According to DFT (PBEsol), Ca2SnS2Se2 (No. 139) has an average DOS within approximately ±0.2 eV of the Fermi level of 0.405 states/eV per atom.

According to r²SCAN+rVV10, MoNi4 (No. 87) has an average DOS within approximately ±0.2 eV of the Fermi level of 0.973 states/eV per atom.

According to DFT (PBEsol), YBO3 (R-3c) has a static εr of 13.5.

At the DFT (PBEsol) level, Pb5S2Se2Te (No. 12) shows a ⟨dNN⟩ (Pb site, 6-fold coordination) of 3.048 Å.

At the PET-OMat-S (machine-learned potential) level, MgYPd (No. 194) (remark: without LO-TO splitting) shows an ω_max(Γ) of 291 1/cm.

According to SevenNet-l3i5 (machine-learned potential), Ag4AlGa3Se8 (No. 5) has an E_f of -0.50 eV atom⁻¹.

At the rev-vdW-DF2 level, Hf2TaS4Se2 (No. 8) shows an average DOS within approximately ±0.2 eV of the Fermi level of 0.314 states/eV per atom.

According to r2SCAN meta-GGA, CaLa2TiO6 (No. 148) has an atomic volume of 13.7 Å³/atom.

At the PBEsol+DMFT level, Mn4NiIn5 (No. 123) shows a largest paramagnetic-state d-shell local moment at long times of 3.595 μB and a maximum equal-time d-shell moment of 3.723 μB.

At the AM05 level, BaPdAs (No. 187) shows an atomic volume of 25.5 Å³/atom.

According to MEAM (force field), Ni2Al3 (No. 139) (uniaxial strain ε = +2.4% along [100]) has an energy relative to the unstrained structure of 0.479 meV atom⁻¹ and an axial stress under uniaxial loading (tensile positive) of 0.669 GPa.

At the optB86b-vdW+SOC level, MoCo2Pt (P4/mmm) shows an average DOS within approximately ±0.2 eV of the Fermi level of 1.315 states/eV per atom, a largest atomic spin magnetic moment of 0.209 μB and a max. abs. orbital moment on a single atom of 0.011 μB.

According to rVV10, C8H4Cl2N2 (C2/c) (at 4 GPa) has a min. optical phonon freq. at Γ (imag. as negative) of 58.75 1/cm.

At the MACE-MPA-0 (machine-learned potential) level, PdNi6Sn4 (P3m1) shows an elastic constant C44 of 29.97 GPa, a Poisson's ratio from the Hill-averaged bulk and shear moduli of 0.406, a longitudinal sound speed in the polycrystalline material of 4.275 km s⁻¹, a transverse sound velocity vt of the polycrystalline aggregate of 1.702 km s⁻¹ and a Debye temperature from elastic constants of 231.1 K.

At the r2SCAN meta-GGA level, RbGeO (I4/mmm) shows an atomic volume of 26.5 Å³/atom.

At the HSE06+D3 level, C2HgN2 (I-42d) (at 2 GPa) shows an atomic volume of 18.4 Å³/atom. In experiments on C2HgN2 (I-42d) at ambient pressure, the volume is 20.64 Å³/atom (diffraction).

At the HSE06 hybrid DFT level, ScHfIn4 (No. 216) shows a computed Eg of 0.00 eV.

According to PBEsol+SOC, B2 CoFe (No. 221) has an average DOS within approximately ±0.2 eV of the Fermi level of 0.840 states/eV per atom, a largest atomic spin magnetic moment of 2.690 μB and a max. abs. orbital moment on a single atom of 0.065 μB. Experimentally, it has an ordered moment of 2.8 μB (for Fe, ordered alloy, approximate, neutron diffraction and magnetization).

According to r2SCAN meta-GGA, Nb2Ni2Zn3 (No. 12) has a shortest Ni–X distance (X in the first shell) of 2.408 Å and a longest Ni–neighbour distance in the first coordination sphere of 2.832 Å.

At the DFT (PBEsol) level, GaAlPAs (No. 25) (ε_biax = +2.25% in the (100) plane) shows an energy relative to the unstrained structure of 10.51 meV atom⁻¹ and a mean in-plane normal stress in the tension-positive convention of 3.568 GPa.

At the AM05 level, alpha-GeTe (R3m) shows a computed lowest direct bandgap of 0.676 eV.

At the PBEsol0 level, rocksaline MgMoN2 (uniaxial strain ε = +0.5% along [11-20]) shows a computed Eg of 2.05 eV.

At the WC level, SrAuO2 (No. 12) (uniaxial strain ε = -1.5% along [010]) shows an energy relative to the unstrained structure of 1.643 meV atom⁻¹ and an axial stress under uniaxial loading (tensile positive) of -2.303 GPa.

At the DFT (PBEsol) level, Ni2FeCo (No. 119) (remark: without LO-TO splitting) shows an ω_max(Γ) of 272 1/cm.

At the HLE17 level, BaSrCa2S8 (No. 89) shows a computed Eg of 2.05 eV.

At the rVV10 level, C10H10F6ClN2P (No. 12) (shear strain of +3% between the [100] and [010] directions) shows an energy relative to the unstrained structure of 0.050 meV atom⁻¹ and a shear component of the stress tensor of 0.043 GPa.

At the r²SCAN+rVV10 level, Si7Ge5 (No. 8) (remark: doubtful: it includes the strain energy of another functional's geometry) shows an E_f of 0.40 eV atom⁻¹.

According to DFT (PBEsol), YSc6InN8 (C2/m) has an atomic volume of 11.8 Å³/atom.

At the vdW-DF2 level, CeOF (No. 129) shows an atomic volume of 14.5 Å³/atom.

At the PET-OMAD-S (machine-learned potential) level, Hf3ZrCN2 (R3m) (+4.5% uniaxial strain along [11-20], other dimensions held) shows an energy relative to the unstrained structure of 27.25 meV atom⁻¹ and an axial stress under uniaxial loading (tensile positive) of 13.87 GPa.

According to r2SCAN meta-GGA, EuZnSbF (No. 129) (shear strain of +1.5% between the [001] and [100] directions) has a net magnetization of 1.74 Bohr magnetons per atom.

According to HSE06 hybrid DFT, NbS (No. 187) (ε_biax = +2.25% in the (0001) plane) has an average DOS within approximately ±0.2 eV of the Fermi level of 0.547 states/eV per atom, an average Fermi velocity of 6.405 10⁵ m/s, an energy relative to the unstrained structure of 16.54 meV atom⁻¹ and a mean in-plane normal stress in the tension-positive convention of 7.437 GPa.